AlGa2As3 (P3m1, #156), neutral Ga_Al, 24-atom supercell, referenced to the pure elements by PBEsol+D3(BJ) (remark: doubtful: it includes the strain energy of another functional's geometry) -> formation energy 0.20 eV
Al2GaRu2Pt (100) surface (Cmmm, #65), 10.6 Å thick film by PBE -> work function 4.81 eV
GaTe, sheet by PBE -> ionization potential 5.31 eV
GeSi5P4N4 (Pm, #6) by PBE -> density of states within about 0.4 eV of the Fermi level 0.078 states/eV per atom
L12 Ir3V by r2SCAN -> formation energy -0.53 eV/atom
MoSeTe (P6_3mc, #186) by HSE06@PBE -> theoretical band gap 1.10 eV
CuPt-ordered InAlP2 (R3m), Si substituting for Al, 1 in 7 by PBE+D3(BJ) (remark: doubtful) -> net spin moment of the cell 0.476 μB, largest spin moment on one atom 0.032 μB
Cd3MgS2Se2 (010) surface (Cm, #8), 4.2 Å thick film by PET-MAD-S 1.6 (machine-learned potential) -> surface energy 0.38 J/m2
AlInScN3 (P3m1, #156), neutral V_Al, 24-atom simulation cell by PBE -> mean outward shift of the defect site's first shell of neighbours 0.144 Å, largest shift of a host atom 0.177 Å
W2MoS3Se3, 2D form by PET-OMat-S+D3(BJ) (machine-learned potential) -> formation energy -0.68 eV/atom
Sn2SrAs2 (R-3m, #166), neutral V_As, +1.6% biaxial strain in the (0001) plane, 35-atom supercell by r2SCAN+rVV10 -> theoretical widest gap near the Fermi level 0.227 eV, theoretical gap between filled and empty levels 0.000 eV
Ag8K2Te3Se3 (Pmm2, #25), La_K (19-fold site), substituted fraction x = 1/4 by WC (remark: doubtful: it includes the strain energy of another functional's geometry) -> substitution energy -2.05 eV
MgGeBr6 (R3, #146) by LDA (remark: doubtful) -> hole mass (harmonic mean over directions) 1.401 m_e
Al6NiRu (P-6m2, #187), neutral V_Al (next to 3 Ru), 32-atom supercell, referenced to the pure elements by LDA -> formation energy 1.41 eV
In2NAs (11-20) surface (P3m1, #156), 5.8 Å thick film by MACE-MPA-0 (machine-learned potential) -> surface energy 0.39 J/m2
In3GaAsP3 (Pm) by PBEsol -> shear modulus (Hill average) 33.88 GPa, Young's modulus (Hill average) 86.92 GPa, energy of mixing from In3GaP4 and In3GaAs4 in the Amm2 structure 5.710 meV/atom, Poisson's ratio (Hill average) 0.283, Vickers hardness (empirical estimate) 5.116 GPa, longitudinal speed of sound in a polycrystal 4.780 km/s
CaMgZn2Sn2Se8 (C2) by PBEsol -> electron effective mass 0.19 m_e
Ta2GeTe (Imm2, #44) by LDA (remark: doubtful: it includes the strain energy of another functional's geometry) -> formation energy -0.16 eV/atom
AlIn2N3 (100) surface (Cmc2_1, #36), 5.1 Å thick film by PBEsol -> theoretical band gap 0.39 eV
MoBaS4 (001) surface (I4_1/a, #88), 8.1 Å thick film by PBEsol -> theoretical band gap 1.26 eV
AlInSe3 (R32, #155) by LDA -> elastic constant C44 22.72 GPa, highest zone-centre vibration of the computed cell 296.1 cm⁻¹, Poisson's ratio (Hill average) 0.334, longitudinal speed of sound in a polycrystal 4.474 km/s, transverse speed of sound in a polycrystal 2.232 km/s, elastic Debye temperature 264.2 K
BiTaK2O6 (Fm-3m, #225) by PBE (remark: doubtful: the gap is so narrow that the bands may be inverted) -> hole mass (harmonic mean over directions) 1.472 m_e
AlAgSeTe (I2_12_12_1, #24), neutral Al_Te, 32-atom simulation cell by PBEsol (remark: doubtful: the moment doesn't fit the electron count, so bands are partly filled on this k-mesh) -> net spin moment of the cell 0.778 μB, largest spin moment on one atom 0.063 μB
2H-AlP (10-10) surface, 13.4 Å thick film by HSE06@PBE -> electron affinity 3.61 eV
ThCr2Si2-type Ni2CeAs2 by PBEsol -> magnetic moment 0.04 μB/atom
WSSe (P3m1, #156) by WC -> theoretical widest gap near the Fermi level 0.763 eV, theoretical gap between filled and empty levels 0.763 eV [experiment: WSSe (P3m1): optical gap 1.89 eV (film, 1 layer, 4 K, reflectance contrast and photoluminescence)]
BiSbSe2Te, sheet by LDA -> ionization potential 5.75 eV
3R-MoTe2, 2D form, 2-layer by LDA -> theoretical smallest direct gap 0.956 eV [experiment: MoTe2 (P63/mmc): smallest direct gap 1.06 eV (roughly, as the A exciton's energy, at an unstated temperature, by spectroscopic ellipsometry, on exfoliated multilayer flakes)]
zinc-blende GaP (F-43m), (110) surface, 9.6 Å film by PBE+D4 -> ionization potential 5.29 eV [experiment: ionisation energy 5.98 eV (single crystal, (110) face, 1x1 surface)]
CdZn2Mg3S3Se3 (P31m, #157) by PBEsol -> formation energy -1.01 eV/atom
zincblende SiGe (110) surface, film thickness: 4.0 Å, termination: H by HSE06@PBE -> theoretical smallest direct gap 2.846 eV
GaAlN2 (Cm, #8) by MACE-MPA-0 (machine-learned potential) -> highest zone-centre vibration of the computed cell 699.4 cm⁻¹